{"formula": "Ge5SiN8", "sg": "I-4", "xc": "PET-MAD-S 1.6 (machine-learned potential)", "elastic constant C44 [GPa]": 171.2, "Poisson's ratio (Hill average)": 0.273, "Vickers hardness (empirical estimate) [GPa]": 17.74, "longitudinal speed of sound in a polycrystal [km/s]": 8.300, "transverse speed of sound in a polycrystal [km/s]": 4.638, "elastic Debye temperature [K]": 692.6}
{"formula": "wurtzite GaP", "case": "ε_biax = +0.75% in the (0001) plane", "xc": "HSE06@PBE", "computed band gap [eV]": 2.0, "measured": "GaP (wurtzite, P63mc): band gap 2.13 eV (nanostructure, 4 K)"}
{"formula": "indium aluminum phosphide InAl5P6", "sg": "P31m", "xc": "MACE-MPA-0+D3(BJ) (machine-learned potential)", "lowest optical phonon at the zone centre (negative if imaginary) [cm⁻¹]": 83.28}
{"formula": "Ge3Sn", "sg": "P3m1", "xc": "LDA", "volume [Å³/atom]": 25}